First-principles data

## Bi₂Si₂O₇ in C2/m, No. 12, at 6 GPa
optB88-vdW results
volume: 13 Å³/atom

## In₅AlAs₃Bi₃ in P3m1, No. 156, -3% uniaxial strain along [11-20], other dimensions held
r²SCAN results
lowest optical phonon at the zone centre (negative if imaginary): 18.07 cm⁻¹

## Mg₂Ca₂Sr₂AsP₃ in Cm, No. 8
HISS results
volume: 25 Å³/atom

## Zn₃CdSTe₃ in R3m, No. 160
DFT-LDA results
electron effective mass: 0.09 m_e

## LiRu2Si in Fm-3m
HSE results
lowest optical phonon at the zone centre (negative if imaginary): 163.9 cm⁻¹

## Al₂VTi₃C₂ in P3m1, No. 156
OFR2 results
formation energy: -0.8 eV/atom

## Al₂Cd₂SiGeN₆ in P1, No. 1
GGA-PBEsol results
bulk modulus: 184 GPa

## La3LuO6 in P3m1, at 15 GPa
CHGNet 0.3.0 (machine-learned potential) results
volume: 14 Å³/atom

## Cr₅S₄ in I4/m, No. 87
r²SCAN results
remark: not the ground state; doubtful; without LO-TO splitting
highest zone-center phonon: 326 cm-1

## SnCaNa₂STe₃ in Cm, No. 8
r²SCAN results
lattice constant a: 9.177 Å
lattice constant b: 9.556 Å
lattice constant c: 8.020 Å
density: 3.447 g/cm³
mean distance to the nearest neighbour: 2.665 Å
β of the conventional cell: 121.9 °

## La₂MgGeO₆ in R3̄, No. 148
SevenNet-l3i5 (machine-learned potential) results
volume: 12 Å³/atom

## ordered Ge₀.₇₅Si₀.₂₅ in R3m, No. 160, +1% biaxial strain in the (0001) plane
rMS-RPBEl results
volume: 23 Å³/atom

## tetragonal LaVO4 in I41/amd, at 1.5 GPa
GGA-PBEsol results
volume: 15 Å³/atom
measured: LaVO4 (P21/c) at ambient pressure: volume = 13.90 Å³/atom (293 K, diffraction)

## Ge₂TeSe₄S₂ in C2, No. 5
r2SCAN+rVV10 results
density: 5.020 g/cm³
mean distance to the nearest neighbour: 2.511 Å
lattice constant a: 6.305 Å
lattice constant b: 11.02 Å
lattice constant c: 6.223 Å
β of the conventional cell: 92.18 °

## LaPdBi in F-43m
HSE results
remark: doubtful: it includes the strain energy of another functional's geometry
formation energy: -1.2 eV/atom

## ZnMg₅S₂Se₂Te₂ in P1, No. 1
rMS-RPBEl results
hole mass (harmonic mean over directions): 0.697 m_e